GGA-PBE run on Cd5PbSeS4Te [Cm, no. 8] finished: formation enthalpy = -0.56 eV atom⁻¹
r2SCAN+rVV10 run on BN [P-6m2], sheet, 3 layers finished: calculated energy gap = 5.00 eV; vs observed: BN (P-6m2): optical gap = 6.1 eV (film, 1 layer, 10 K, deep-UV reflectance and photoluminescence)
GGA-PBE run on SnSi3Ge4 [Pm, no. 6], neutral germanium antisite on the silicon site (GeSi) (next to 1 Ge and 3 Si), 32-atom supercell finished: calculated highest occupied to lowest unoccupied eigenvalue gap = 0.000 eV
HSE06@PBE run on beta-lithium metaaluminate finished: calculated energy gap = 6.86 eV
r²SCAN run on Sr2GaSbO6 [I4/m], (100) surface, 8.3 Å film finished: ionization energy = 6.21 eV
GGA-PBE run on CdHfCl6 (cadmium hafnium chloride) [R3, no. 146], two-dimensional crystal, 2-layer finished: calculated minimum direct band gap = 3.744 eV
PET-OMat-S (machine-learned potential) run on intermetallic Fe2Ni3Al5 [C2/m, no. 12] finished: minimum optical phonon frequency ω_min at the Γ point (imaginary modes negative) = 131.1 cm^-1
GGA-PBEsol run on NaK3Te2O6 [P-3, no. 147] finished: m_h* (harmonic average over directions) = 1.942 m₀, G_H = 16.85 GPa, Young's modulus E in the Hill approximation = 41.97 GPa, c11 = 58.16 GPa, c12 = 25.34 GPa, c13 = 6.30 GPa
PET-OMat-S (machine-learned potential) run on HgCdSeTe [P3m1, no. 156] finished: c44 = 11.44 GPa, Poisson's ratio (Hill) = 0.344, longitudinal wave velocity of the polycrystalline aggregate = 2.916 km/s, transverse elastic wave velocity in the polycrystal = 1.421 km/s, θ_D from elastic constants = 147.4 K
r2SCAN+rVV10 run on zinc-blende SiGe, (1 1 0) surface, 9.8 Å film with H-terminated surfaces finished: ionization energy = 4.66 eV
WC run on intermetallic MnFe [P4/mmm, no. 123], (1 0 1) surface, d_slab = 7.9 Å (remark: doubtful: it includes the strain energy of another functional's geometry) finished: surface energy per unit area = 2.90 J/m2
vdW-DF run on brucite-type H2FeO2 finished: net magnetization = 0.80 Bohr magnetons per atom
DFT-LDA run on α-NiS [P63/mmc], (10-10) surface, 9.0 Å film finished: surface energy per unit area = 0.93 J/m2
GGA-PBE run on NbV2Si6 [C222], (001) surface, 6.4 Å film finished: mean distance to the closest neighbouring atom = 2.521 Å, z_max − z_min of the slab's atomic positions = 4.486 Å, shortest interatomic contact = 2.446 Å
DFT-LDA run on TiSiC2 [P63mc] (remark: doubtful: it includes the strain energy of another functional's geometry) finished: formation enthalpy = -0.07 eV atom⁻¹
PBE0@PBE run on In2GaP3 (indium gallium phosphide) [I-4m2, no. 119], biaxially strained by -1% in the ordered crystal's own (001) plane finished: calculated widest gap in the density of states around E_F = 2.246 eV, calculated highest occupied to lowest unoccupied eigenvalue gap = 2.246 eV
GGA-PBEsol run on Co2ZrSi2 [I4/mmm], (100) surface, 3.7 Å film finished: mean distance to the closest neighbouring atom = 2.303 Å, z_max − z_min of the slab's atomic positions = 2.440 Å, shortest interatomic contact = 2.206 Å
GGA-PBE run on HfSSe, sheet finished: a-axis lattice constant = 3.708 Å, thickness between the outermost atoms = 3.024 Å
r²SCAN run on ZnHfO3 (zinc hafnium oxide) [R3c, no. 161] finished: formation enthalpy = -2.96 eV atom⁻¹
rVV10 run on BiSbTe3 [P2_1/m, no. 11], two-dimensional crystal, 2-layer finished: electron affinity (EA) = 4.54 eV
GGA-PBEsol run on TiRbPBr2 [P-6m2, no. 187], neutral copper at an interstitial site (Cu_i), 35-atom supercell finished: D(E) averaged from about 0.4 eV below to about 0.4 eV above E_F = 0.307 states/eV per atom
GGA-PBEsol run on hexagonal LaCl3 [P63/m], (0001) surface, 4.3 Å film finished: surface energy per unit area = 0.18 J/m2
GGA-PBE run on MgCd2Zn3O6 (magnesium cadmium zinc oxide) [R3, no. 146], substitutional yttrium on the cadmium site (YCd) (site 2 of 2), site fraction 1/4 finished: calculated widest gap in the density of states around E_F = 0.749 eV, calculated highest occupied to lowest unoccupied eigenvalue gap = 0.000 eV
PBEsol+D3 run on InGaAlAs3 [P3m1], (11-20) surface, 8.2 Å film (remark: doubtful: it includes the strain energy of another functional's geometry) finished: surface energy per unit area = 0.78 J/m2